DFT results

Q: What does HSE06 give for InGa3AsSb3 in Pmm2?
A: The calculated E_g^dir is 0.484 eV.

Task: estimate the DD-r2SCANH result for triclinic C3H5NO2 in P-1.
Answer: calculated E_g^dir 9.642 eV

Task: estimate the HSE06 result for trigonal Hf3PtS6Se2 in P3m1.
Answer: calculated E_g^dir 2.034 eV

Q: What does revPBE0 give for rhombohedral ordered Ga0.2Al0.8P0.4As0.6 in R3m?
A: The calculated E_g^dir is 3.245 eV.

Q: What does LDA give for trigonal ordered Cd0.625Hg0.375S in P3m1 (ordering with P3m1 symmetry, 12% of pairs unlike) (remark: doubtful: the gap is so narrow that the bands may be crossed or inverted)?
A: The calculated E_g^dir is 0.061 eV.

Task: estimate the r2SCAN0 result for triclinic C6H6Br2N2O in P-1.
Answer: calculated E_g^dir 4.333 eV

Task: estimate the GW (G0W0@r2SCAN) result for monoclinic Cs2SrSnGeSe4 in Cm.
Answer: calculated E_g^dir 1.928 eV

Q: What does TASK give for monoclinic SO2 in P2_1 (P = 1.5 GPa)?
A: The calculated E_g^dir is 3.675 eV.

Task: estimate the PBEsol result for orthorhombic Mg2C3 in Pnnm.
Answer: calculated E_g^dir 2.599 eV

Q: What does PBE0 give for rhombohedral B5AlN4P2 in R3 (+1% equibiaxial strain in (0001))?
A: The calculated E_g^dir is 4.220 eV.

Q: What does HSE06 give for orthorhombic LaYbSe2S in Cmc2_1 (remark: 4f levels left out)?
A: The calculated E_g^dir is 1.801 eV.

Q: What does GW (G0W0@HSE06) give for tetragonal Ti3Pt4Bi4 in I-42m (-1% equibiaxial strain in (100))?
A: The calculated E_g^dir is 1.389 eV.

Task: estimate the HSE06 result for trigonal Cd3Se2Te in P31m.
Answer: calculated E_g^dir 1.317 eV

Task: estimate the HSE06@PBE result for monoclinic ordered In0.5Ga0.5P0.75As0.25 in Pm (+1.5% equibiaxial strain in (001)).
Answer: calculated E_g^dir 0.838 eV

Task: estimate the evGW0@r2SCAN result for tetragonal Rb2CaMgSb2 in P-4m2 (under uniaxial strain of -1% in the [001] direction).
Answer: calculated E_g^dir 2.293 eV

Experiment gives MgMoO4 (C2/m) a band gap of 4.97 eV (single crystal, optical absorption edge).
Task: estimate the DD-r2SCANH result for wolframite-type MgMoO4 in P2/c.
Answer: calculated E_g^dir 4.566 eV and median energy of optical excitations 8.589 eV